Calculations on V5Pt (space group Cmmm) with PET-MAD-S 1.6 (machine-learned potential) yield a mean atomic volume of 13.5 Å³/atom.

Calculations on V (space group Fddd) with DFT (PBEsol) yield a mean atomic volume of 13.1 Å³/atom. In the lab, V (Im-3m) shows a volume of 13.86 Å³/atom (diffraction).

With r2SCAN+SOC, we obtain for Ag2HgSnS3Se (space group Cm) (+2% uniaxial strain along [010]) a mean atomic volume of 25.6 Å³/atom.

Calculations on Au2AgAl (space group Cmmm) with DFT-LDA yield a mean atomic volume of 16.1 Å³/atom.

Calculations on In3AlN3P (space group P3m1) with DFT (PBEsol) yield a mean atomic volume of 16.2 Å³/atom.

Calculations on Mo2Sn3Sb (space group Fmm2) with hybrid DFT (HSE06) yield a mean atomic volume of 20.4 Å³/atom.

With CHGNet 0.3.0 (machine-learned potential), we obtain for NbVB8 (space group C2/m) (at 3 GPa) a mean atomic volume of 8.2 Å³/atom.

Calculations on SiC (space group Ama2) with HISS yield a mean atomic volume of 10.9 Å³/atom. Measurements on SiC (24-layer polytype, R3m) find a volume of 10.37 Å³/atom (diffraction).

With DFT (r2SCAN), we obtain for ScInN2 (space group P4/nmm) (-0.75% biaxial strain in the (001) plane) a mean atomic volume of 12.0 Å³/atom.

Calculations on InAlSe2Te (space group Cm) (+1.6% biaxial strain in the (001) plane) with r2SCAN+rVV10 yield a mean atomic volume of 26.7 Å³/atom.

Calculations on TaVGa2 (space group Amm2) (+1.6% biaxial strain in the (001) plane) with MS-PBEl yield a mean atomic volume of 15.6 Å³/atom.

Calculations on Hf3ZrSn2 (space group P-4m2) (-0.5% biaxial strain in the (001) plane) with PET-OMat-S (machine-learned potential) yield a mean atomic volume of 22.6 Å³/atom.

Calculations on Ta2Nb2AsP3 (space group Cm) with DFT (PBEsol) yield a mean atomic volume of 15.9 Å³/atom.

With HSE06+D3(BJ), we obtain for 3R-NbS2 a mean atomic volume of 18.0 Å³/atom.

Calculations on Sc2PBi (space group P6_3/mmc) (at 1.5 GPa) with MACE-MPA-0 (machine-learned potential) yield a mean atomic volume of 22.0 Å³/atom.

With MS1, we obtain for MgCd2Sn (space group P4/mmm) a mean atomic volume of 22.4 Å³/atom.

With DFT-LDA, we obtain for 1T-NbSe2 (space group P-3m1) (+1.5% uniaxial strain along [1-100]) a mean atomic volume of 20.4 Å³/atom. In the lab, unstrained NbSe2 (P-6m2) shows a volume of 22.24 Å³/atom (diffraction).

Calculations on Mn3Ni (space group Pm-3m) with PET-OMAD-S (machine-learned potential) yield a mean atomic volume of 10.2 Å³/atom.

With DFT-LDA, we obtain for NbS (space group P-6m2) a mean atomic volume of 15.0 Å³/atom. In the lab, it shows a volume of 15.55 Å³/atom (diffraction).

With PET-OMAD-S (machine-learned potential), we obtain for Zr2Zn2GaSn (space group P-6m2) a mean atomic volume of 17.9 Å³/atom.

Calculations on ScY2AlN4 (space group I-4) with DFT-LDA yield a mean atomic volume of 14.5 Å³/atom.

Calculations on Sr2PdAgN (space group P4/mmm) with DFT (r2SCAN) yield a mean atomic volume of 22.5 Å³/atom.

With HSE12s, we obtain for BaSrMnWO6 (space group F-43m) a mean atomic volume of 13.3 Å³/atom.

Calculations on PdB4 (space group R-3m) with TM yield a mean atomic volume of 8.1 Å³/atom.